DFT results

At the LDA level, rhombohedral graphite (C) [R-3m] (+2% biaxial strain in the (0001) plane) shows a volume of 8.7 Å³/atom. As measured, unstrained C (R-3m) has a volume of 8.74 Å³/atom (diffraction).

According to LDA, the cadmium oxide CdO [#216] (+2% equibiaxial strain in (110)) has a volume of 16.0 Å³/atom. Experimentally, unstrained CdO (Fm-3m) has a volume of 12.94 Å³/atom (diffraction).

At the r²SCAN level, ordered Ti$_{0.5}$Zr$_{0.5}$O$_2$ [#166] (at 10 GPa) shows a volume of 9.8 Å³/atom.

At the LDA level, the indium gallium antimonide In$_2$GaSb$_3$ [#156] (+2% equibiaxial strain in (0001)) shows a volume of 32.7 Å³/atom.

At the rev-vdW-DF2 level, hexagonal GeSb$_4$Te$_7$ (-1.5% equibiaxial strain in (0001)) shows a volume of 31.2 Å³/atom.

At the PBEsol level, CeScSi-type GdTiGe (-1% equibiaxial strain in (001)) shows a volume of 20.4 Å³/atom. In the lab, unstrained GdTiGe (I4/mmm) shows a volume of 21.33 Å³/atom (diffraction).

According to MACE-MPA-0 (machine-learned potential), Pb2CuMgO4 [P4/mmm] has a volume of 16.6 Å³/atom.

At the PBEsol level, ordered K$_{0.5}$Li$_{0.5}$NbO$_3$ [#155] shows a volume of 11.9 Å³/atom.

According to PBE, the calcium tantalum oxide CaTa$_2$O$_6$ [#136] (+2.4% equibiaxial strain in (100)) has a volume of 13.2 Å³/atom. In experiments on unstrained CaTa2O6 (Pnma), the volume is 12.41 Å³/atom (diffraction).

At the r²SCAN level, the strontium indium niobium oxide Sr$_2$InNbO$_6$ [#225] shows a volume of 13.7 Å³/atom. In the lab, Sr2InNbO6 (P21/c) shows a volume of 13.35 Å³/atom (diffraction).

At the rVV10 level, zincblende SiC shows a volume of 10.6 Å³/atom. In experiments on it, the volume is 10.35 Å³/atom (diffraction).

At the PBEsol level, the gallium phosphide GaP [#166] (+2.4% equibiaxial strain in (0001)) shows a volume of 21.0 Å³/atom. In the lab, unstrained GaP (F-43m) shows a volume of 20.24 Å³/atom (diffraction).

According to PBE, PbSiGe$_2$ [#25] (under uniaxial strain of +4.5% in the [100] direction) has a volume of 27.8 Å³/atom.

At the PBEsol+U level, ordered Mg$_{0.25}$Zn$_{0.75}$O [#25] (at 20 GPa) shows a volume of 10.6 Å³/atom.

At the PET-MAD-S 1.6 (machine-learned potential) level, the potassium hafnium oxide K$_2$Hf$_2$O$_5$ [#52] shows a volume of 15.0 Å³/atom.

At the vdW-DF level, the zirconium vanadium sulfide ZrVS$_4$ [#187] shows a volume of 22.0 Å³/atom.